Benchmark for C8H8O6Zn (C2/c)

### Volume
| source | value | notes |
|---|---|---|
| r2SCAN+rVV10 | 9.18 Å³/atom | calculated |
| expt. | 9.61 Å³/atom | 100 K, diffraction |